{"formula": "Al5As3O3", "sg": "Pmm2, #25", "xc": "LC-ωPBE", "cell volume per atom [Å^3/atom]": 19}
{"formula": "Ti2PtPdGa2", "sg": "P-6m2", "xc": "TM", "cell volume per atom [Å^3/atom]": 15}
{"formula": "SiGe", "sg": "P3m1", "xc": "HSE06", "cell volume per atom [Å^3/atom]": 21}
{"formula": "lithium thiogallate", "sg": "I-42d, #122", "xc": "r²SCAN+D4", "cell volume per atom [Å^3/atom]": 20, "lab value": "LiGaS2 (Pna21): volume 19.90 Å³/atom (diffraction)"}
{"formula": "Hf3Ba3Sb5P", "sg": "Cm, #8", "xc": "SevenNet-l3i5 (machine-learned potential)", "cell volume per atom [Å^3/atom]": 31}
{"formula": "V3B4", "sg": "Immm, #71", "xc": "SevenNet-l3i5 (machine-learned potential)", "cell volume per atom [Å^3/atom]": 9, "lab value": "volume 8.52 Å³/atom (diffraction)"}
{"formula": "VGe2I6", "sg": "C2/m, #12", "xc": "r²SCAN+rVV10", "cell volume per atom [Å^3/atom]": 34}
{"formula": "MoWTaNb", "sg": "Pmmm, #47", "xc": "HSEsol", "cell volume per atom [Å^3/atom]": 16}
{"formula": "B4N2AsP", "sg": "Pm, #6", "case": "at 1.5 GPa", "xc": "PBEsol", "cell volume per atom [Å^3/atom]": 9}
{"formula": "GaAu2Ti", "sg": "P6_3/mmc, #194", "xc": "PBEsol", "cell volume per atom [Å^3/atom]": 17}
{"formula": "InSrNaF6", "sg": "P312, #149", "case": "at 5 GPa", "xc": "LDA", "cell volume per atom [Å^3/atom]": 14}
{"formula": "CoRu2", "sg": "P6_3/mmc, #194", "xc": "r2SCAN", "remark": "doubtful", "cell volume per atom [Å^3/atom]": 13}
{"formula": "AlIn6P5As2", "sg": "R3m, #160", "xc": "PET-OMat-S (machine-learned potential)", "cell volume per atom [Å^3/atom]": 26}
{"formula": "chalcopyrite silver aluminum sulfide", "case": "at 1 GPa", "xc": "r2SCAN", "cell volume per atom [Å^3/atom]": 21, "lab value": "AgAlS2 (I-42d) at ambient pressure: volume 20.80 Å³/atom (diffraction)"}
{"formula": "CaSrTe2", "sg": "P4/mmm, #123", "xc": "mBEEF", "cell volume per atom [Å^3/atom]": 36}
{"formula": "zinc telluride", "sg": "R-3m, #166", "xc": "r²SCAN+D3(BJ)", "cell volume per atom [Å^3/atom]": 28, "lab value": "ZnTe (F-43m): volume 28.22 Å³/atom (diffraction)"}